DFT results

compound & space group & system & functional & theoretical band gap [eV] & measured \\
\hline
Ru5Pt4 & I4/mmm & uniaxially strained by +3% along [110] & HSE06 hybrid DFT & 0.00 & - \\
Se3Te2 & Cc & biaxial ε_∥ = +3.6%, (001) plane & MGGAC & 1.55 & Te0.4Se0.6 (alloy, P3121): band gap = 1.25 eV (film, transmittance and reflectance) \\
Sn4B2TeSe & P-6m2 & - & HSE06 hybrid DFT & 0.00 & - \\
NaNbS2 & P-6m2 & - & HSE06 hybrid DFT & 0.99 & - \\
Zn2LaSi2 & P4/mmm & - & HSE06 hybrid DFT & 0.00 & - \\
La4Sc3InO12 & P-1 & - & HSE06 hybrid DFT & 5.99 & - \\
BaCoO2 & Cmme & biaxial ε_∥ = +0.75%, (010) plane & PBEsol+DMFT & 2.85 & - \\
zeta′-Au5Sn & - & ε_biax = -4.5% in the (11-20) plane, all other strains zero & TPSS & 0.00 & unstrained Au5Sn (R32): band gap = 0 eV (a metal, no gap) \\
GeAs2Te4 & R3m & R3m order with 30% unlike pairs & TASK & 0.00 & - \\
Mg2Zn3S3Te2 & R3m & - & B3LYP & 1.86 & - \\
β-GaS & - & uniaxially strained by +1.5% along [11-20], zero transverse strain & HSE06+D3 & 2.43 & unstrained GaS (P63/mmc): band gap = 2.5 eV \\
Ca2MgPd4Ga3 & P-4m2 & - & DFT (PBEsol) & 0.00 & - \\
C12H24N2S2 & P-1 & - & evGW@r²SCAN & 5.34 & - \\
CuBi & Pmma & biaxial ε_∥ = -2%, (001) plane & r²SCAN+D3(BJ) & 0.00 & unstrained CuBi (NiAs type, P63/mmc): band gap = 0 eV (a metal, no gap) \\
Ga2BPAs2 & Imm2 & - & HSE06 hybrid DFT & 1.07 & - \\
CrMn3Te8 & R-3m & - & HSE06 hybrid DFT & 0.00 & - \\